Simulation summary

PET-OMat-S (machine-learned potential) predicts that Co3Ti4 (R-3) has a bulk modulus of 144 GPa.
optB86b-vdW predicts that Pd4Ag2MgZn (P4/mmm) has a formation energy of -0.39 eV per atom.
DFT-HSE06 gives Al4Au2PdPtSr2 (Amm2) a calculated band gap of 0.00 eV.
SevenNet-0 (machine-learned potential) predicts that MoRh6Sn (P4/mmm) (remark: without LO-TO splitting) has a highest zone-center phonon frequency of 204 cm⁻¹.
DFT-r2SCAN predicts that FePd8 (I4/mmm) (moments aligned ferromagnetically) has a formation energy of -0.11 eV per atom.
DFT-HSE06 gives MoSeTaTe3 (P3m1) (remark: doubtful: it includes the strain energy of another functional's geometry) a formation energy of -0.49 eV per atom.
When MoSe2 (1H monolayer, P63/mmc) is measured, the electron mass is 0.8 m_e (monolayer, temperature dependence of Shubnikov-de Haas oscillation amplitude). LDA (VWN) gives 3R-MoSe2 (R3m) (-1% uniaxial strain parallel to [0001]) a mean electron effective mass of 0.56 electron masses.
DFT-PBEsol gives LuNiZn4 (F-43m) a lowest optical phonon at the zone centre (negative if imaginary) of 51.40 cm⁻¹.
Measurements on unstrained BaBiO3 (R-3) find a = 6.173, c = 15.015 Å (diffraction). Measurements on unstrained BaBiO3 (orthorhombic) find a density of 7.88 g/cm³. DFT-HSE06 gives rhombohedral BaBiO3 (-1% uniaxial strain parallel to [0001]) a lattice constant a of 6.192 Å, a lattice constant c of 14.78 Å, a density of 8.003 g/cm³, a mean distance to the nearest neighbour of 2.249 Å, a shortest distance from Bi to its first shell of neighbours of 2.109 Å and a longest distance from Bi to its first shell of neighbours of 2.302 Å.
optB88-vdW gives CdGaSbTe (R3m) a formation energy of -0.24 eV per atom.
DFT-HSE06 gives Au2Ba2GaLuTe6 (C2/m) a calculated band gap of 0.25 eV.
DFT-r2SCAN gives CrFe2Si3 (Cmmm) a net magnetic moment of 0.88 μB per atom.